Simulation summary

Within GGA-PBE, triclinic thallium antimony disulfide is found to have a volume per atom of 29.5 A^3/atom. In the lab, it shows a volume of 26.66 Å³/atom (diffraction).

MgCu2-type cerium dialuminide was studied in revTPSS, where its formation energy from the elements equals -0.44 eV per atom. Experiment gives it a formation enthalpy of -42 kcal/mol (298 K).

Within revPBE+D3, Ba4Ru3O10 [Cmce] is found to have a volume per atom of 14.8 A^3/atom.

GdAl2 [Fd-3m, #227] was studied in revPBE+D3, where its stiffness matrix element C33 equals 186 GPa, its stiffness matrix element C44 equals 71.3 GPa and its stiffness matrix element C66 equals 71.3 GPa. In experiments on it, the C44 is 64.61 GPa (4 K, measured elastic constants).

Be2SiO4 [R-3] was studied in optB86b-vdW, where its volume per atom equals 8.9 A^3/atom. Experiment gives it a volume of 8.85 Å³/atom (diffraction).

Within optB88-vdW, olivine lithium iron(II) phosphate is found to have a volume per atom of 10.4 A^3/atom. When LiFePO4 (Pnma) is measured, the volume is 10.39 Å³/atom (293 K, diffraction).

Within r²SCAN, LaCoGe3 [I4mm, #107] is found to have a speed of sound for longitudinal waves of 4.95 km/s, a shear-wave speed of 2.83 km/s and a T_Debye of 353 K.

CeRhIn5 [P4/mmm] was studied in optB88-vdW, where its volume per atom equals 23.9 A^3/atom.

L12 ZrRh3 [Pm-3m, #221] was studied in PBE+D3, where its cell length a equals 3.914 Å. When it is measured, a = 3.927 Å (diffraction).

BaY2ZnO5 [Pnma] was studied in r2SCAN+rVV10, where its cohesive energy equals 6.21 eV per atom.

Within HSE06+D3, AsSeI [P21/c] is found to have a calculated smallest valence-to-conduction band separation at the same k-point of 1.98 eV.

beta-silver monoiodide was studied in OFR2, where its stiffness matrix element C33 equals 48.3 GPa, its stiffness matrix element C44 equals 4.1 GPa and its stiffness matrix element C66 equals 4.5 GPa. In the lab, it shows a C33 of 35.4 GPa (wurtzite, 298 K), a C44 of 3.73 GPa (β, single crystal, 298 K, constant electric field) and a C66 of 3.99 GPa (wurtzite, 298 K).

anti-CdCl2-type yttrium hypocarbide was studied in HSE, where its cell length a equals 3.613 Å and its length of lattice vector c equals 18.340 Å. Measurements on it find a = 3.617, c = 17.96 Å (anti-CdCl2 type).

Within r²SCAN, sulvanite (Cu3VS4) is found to have a formation energy from the elements of -0.72 eV per atom.

yttrium monoaluminate [Pnma, #62] was studied in r2SCANh, where its calculated bandgap energy equals 7.19 eV.

zinc-blende indium monoarsenide (geometry: r2SCAN-rVV10) was studied in PBE0, where its calculated bandgap energy equals 0.95 eV. When InAs (F-43m) is measured, the band gap is 0.36 eV (cubic, 300 K).

Within B3LYP, spinel LiTi2O4 is found to have a calculated smallest valence-to-conduction band separation at the same k-point of 0.86 eV.

Cu3SbSe4 [I-42m] was studied in PBE0, where its calculated smallest valence-to-conduction band separation at the same k-point equals 0.89 eV. In the lab, it shows a band gap of 0.3 eV (polycrystal, Goldsmid-Sharp thermal gap from the measured Seebeck maximum).

Within GGA-PBE, α-bismuth iron oxide (remark: in its own antiferromagnetic order) is found to have a magnetic moment of 0.00 μ_B/atom. As measured, BiFeO3 (perovskite) has a saturation moment per atom of 0.01 μB (in a saturating field, 5 K, weak ferromagnetism of canted antiferromagnet, epitaxial film, SQUID magnetometry).

Within GGA-PBE, Tb4GaSbS9 [Aea2, #41] is found to have a cell length a of 13.585 Å, a unit cell dimension b of 13.923 Å and a length of lattice vector c of 14.250 Å. Experiment gives it a = 13.53, b = 13.85, c = 14.05 Å (293 K, diffraction, on the paper's own axes).

Within r2SCANh, B3 beryllium monosulfide is found to have a cell length a of 4.867 Å. In experiments on it, a = 4.89 Å (zincblende, 298 K).

Within r2SCANh, Gd5Si3 [P63/mcm] is found to have a volume per atom of 25.6 A^3/atom. As measured, Gd5Si3 (P63/mcm) has a volume of 25.19 Å³/atom (diffraction).

Within RPBE, full-Heusler Ni2MnSn is found to have a volume per atom of 14.3 A^3/atom. When it is measured, the volume is 13.85 Å³/atom (diffraction).

Within vdW-DF2, MnPt [P4/mmm] is found to have a volume per atom of 16.0 A^3/atom. In experiments on it, the volume is 14.66 Å³/atom (diffraction).